formula & space group & system & theory & result & observed \\
\hline
trigonal HfTa$_{2}$C$_{3}$ & P$\bar{3}$m1 & - & MACE-MPA-0 (machine-learned potential) & bulk modulus K 353 GPa & - \\
monoclinic ordered GeS$_{0.5}$Se$_{0.5}$ & P2$_{1}$/m & two-dimensional crystal, 1L & LAK & calculated E$_{gap}$ 1.89 eV & bulk GeS0.5Se0.5 (alloy, Pnma): band gap = 1.28 eV (optical absorption) \\